Simulation summary

Compound, Symmetry, System, experiment, Functional, Remark, Result
beta-InSe, -, -, "InSe (3-layer polytype, R3m): bulk modulus 24 GPa (single crystal, single-crystal X-ray diffraction under pressure)", SevenNet-0+D3(BJ) (machine-learned potential), -, bulk modulus B_0 33 GPa
orthorhombic Cu6 Ti1 W1, "Pmm2, #25", -, -, AM05, -, formation energy per atom 0.13 eV/atom
tetragonal ordered AlP0.25As0.75, "I-42m, #121", -, -, PET-OMat-S (machine-learned potential), -, bulk modulus B_0 71 GPa
tetragonal Co1 Ni1 Ru1, "I4mm, #107", -, -, DFT (PBE), -, DOS near E_F (about ±0.2 eV) 1.410 states/eV per atom; mean magnitude of the group velocity on the Fermi surface 3.017 10⁵ m/s; spin polarization near E_F -3.85 %; maximum local spin moment 0.930 Bohr magnetons
trigonal ordered In0.5Al0.5N, "P3m1, #156", -0.5% biaxial strain in the (0001) plane, -, DFT (PBEsol), -, lattice parameter along the a axis 3.291 Å; c-axis length 5.465 Å; mass per unit volume 5.503 g/cm^3; average nearest-neighbour interatomic distance 1.950 Å; shortest center-to-vertex distance in the Al coordination polyhedron 1.865 Å; longest center-to-vertex distance in the Al coordination polyhedron 1.978 Å
ZnCl2, -, "sheet, on the lattice of NiCl2", -, r2SCAN+rVV10, -, computed VBM–CBM gap 5.28 eV
tetragonal ordered MgS0.5Se0.5, "P-4m2, #115", -, -, DFT (PBE), -, bulk modulus B_0 50 GPa
cubic Zn, "I-43d, #220", -, -, DFT (r2SCAN), -, DOS near E_F (about ±0.2 eV) 0.310 states/eV per atom
tetragonal Mo4 Ta1 Ti1 W2, "P4/mmm, #123", -, -, DFT (LDA), without LO-TO splitting, ω_max(Γ) 301 1/cm
orthorhombic K3 Ni2 O6 Y1, "Pnnm, #58", -, -, PBE+U, -, net magnetization 0.00 Bohr magnetons per atom
orthorhombic Mn1 Se4 Sr1 Ti1, "Imma, #74", +3% biaxial strain in the (001) plane, -, DFT (PBEsol), -, net magnetization 0.71 Bohr magnetons per atom
orthorhombic Ge2 Hf1 O8 Sn1, "Cmm2, #35", +2.25% biaxial strain in the (001) plane, -, DFT (PBEsol), without LO-TO splitting, ω_max(Γ) 762 1/cm